ZrSiCSn [P3m1] / PET-OMat-S (machine-learned potential) (remark: doubtful: the cell's symmetry or starting geometry may have kept it from a lower structure; without LO-TO splitting) / top zone-centre optical mode 838 cm^-1
Pb2SnTiO6 (lead tin titanium oxide) [R3m] / MACE-MPA-0 (machine-learned potential) (remark: without LO-TO splitting) / top zone-centre optical mode 720 cm^-1
gamma-TiH [P42/mmc], +1.2% biaxial strain in the (001) plane / WC (remark: without LO-TO splitting) / top zone-centre optical mode 1446 cm^-1
SrZn3O4 (strontium zinc oxide) [R-3m] / rigid-ion Morse (force field) (remark: without LO-TO splitting) / top zone-centre optical mode 663 cm^-1
SrTi2ZrO6 [P4/mmm] / PBEsol (remark: without LO-TO splitting) / top zone-centre optical mode 818 cm^-1
SbNbO4 [Pnna] / r2SCAN (remark: without LO-TO splitting) / top zone-centre optical mode 917 cm^-1
WMoS4 [P-6m2], +1.5% biaxial strain in the (0001) plane / PBE+D3(BJ) (remark: without LO-TO splitting) / top zone-centre optical mode 460 cm^-1
barium aluminum tantalate [P4/mmm] / SevenNet-l3i5 (machine-learned potential) (remark: without LO-TO splitting) / top zone-centre optical mode 669 cm^-1
Zn5S3SeTe [R3m] / PBE (remark: without LO-TO splitting) / top zone-centre optical mode 319 cm^-1
Mg-Cu compound MgCu2 [Fd-3m], pressure: 5 GPa / PBEsol (remark: without LO-TO splitting) / top zone-centre optical mode 344 cm^-1
In3P2As [C222] / GFN1-xTB (tight binding) (remark: without LO-TO splitting) / top zone-centre optical mode 337 cm^-1
Sb2POF [P4/nmm] / SevenNet-0 (machine-learned potential) (remark: without LO-TO splitting) / top zone-centre optical mode 421 cm^-1
Rb2SiBrI5 [I4mm] / PBEsol (remark: without LO-TO splitting) / top zone-centre optical mode 318 cm^-1
3C-silicon carbide [F-43m], biaxially strained by +1% in the (001) plane / Tersoff (force field) (remark: without LO-TO splitting) / top zone-centre optical mode 968 cm^-1 [experiment: unstrained SiC (3C (zinc blende), F-43m): highest zone-centre phonon = 797.5 cm⁻¹ (292 K, FTIR reflectance)]
Na2SrSnS4 [I-42m] / PET-MAD-S 1.6 (machine-learned potential) (remark: without LO-TO splitting) / top zone-centre optical mode 339 cm^-1
Fe3Co3Ni2 [Pmmm] / PET-OMat-S (machine-learned potential) (remark: without LO-TO splitting) / top zone-centre optical mode 285 cm^-1
cubic cadmium fluoride / PBE+D3(BJ) (remark: without LO-TO splitting) / top zone-centre optical mode 296 cm^-1 [experiment: highest zone-centre phonon = 315 cm⁻¹ (300 K, Raman scattering)]
ordered Mg0.5Zn0.5O [P3m1] / r²SCAN+rVV10 (remark: without LO-TO splitting) / top zone-centre optical mode 548 cm^-1
rutile niobium dioxide / MACE-MPA-0 (machine-learned potential) (remark: without LO-TO splitting) / top zone-centre optical mode 534 cm^-1
titanium dioxide [P42/nmc] / PBEsol (remark: without LO-TO splitting) / top zone-centre optical mode 668 cm^-1 [experiment: TiO2 (rutile, P42/mnm): highest zone-centre phonon = 826 cm⁻¹ (Raman-active B2g mode)]
2H-silicon, uniaxial strain ∥ [1-100]: -1% / PBEsol (remark: without LO-TO splitting) / top zone-centre optical mode 508 cm^-1 [experiment: unstrained Si (4-layer polytype, P63/mmc): highest zone-centre phonon = 516 cm⁻¹ (powder, Raman at room temperature)]
Ti-W compound TiW [Pm-3m], biaxially strained by -1% in the (001) plane / PBEsol (remark: without LO-TO splitting) / top zone-centre optical mode 255 cm^-1
GeSi2 [C2/m], uniaxial strain ∥ [100]: +1.2% / GFN1-xTB (tight binding) (remark: without LO-TO splitting) / top zone-centre optical mode 429 cm^-1
alpha-BeCl2 [Ibam], +1% biaxial strain in the (100) plane / rVV10 (remark: without LO-TO splitting) / top zone-centre optical mode 658 cm^-1